Computed values

Calculations on PdVGeSi (Pm) with DFT (PBEsol) yield a volume of 14.5 A^3/atom. Calculations on trigonal ordered MgSe₀.₂₅Te₀.₇₅ (No. 156) (-0.5% biaxial strain in the (0001) plane) with PW91 yield a volume of 32.8 A^3/atom. Calculations on tetragonal MnZn₃ (No. 123) (+0.8% biaxial strain in the (001) plane) with DFT-LDA yield a volume of 12.7 A^3/atom. In experiments on unstrained MnZn3 (Pm-3m), the volume is 14.38 Å³/atom (diffraction). Calculations on NaLiNbO2 (P3m1) with vdW-DF-cx yield a volume of 12.7 A^3/atom. With DFT (PBEsol), we obtain for wolframite-type ScTaO₄ (+0.8% biaxial strain in the (100) plane) a volume of 11.6 A^3/atom. With DFT (PBE), we obtain for B2 CoFe (Pm-3m) (at 7.5 GPa) a volume of 11.1 A^3/atom. Experiment gives CoFe (Pm-3m) at ambient pressure a volume of 11.66 Å³/atom (diffraction). Calculations on wurtzite Si₀.₅Ge₀.₅ (No. 186) with r2SCAN meta-GGA yield a volume of 21.3 A^3/atom. With DFT (PBE), we obtain for InSc4Al2N7 (I4mm) a volume of 11.0 A^3/atom.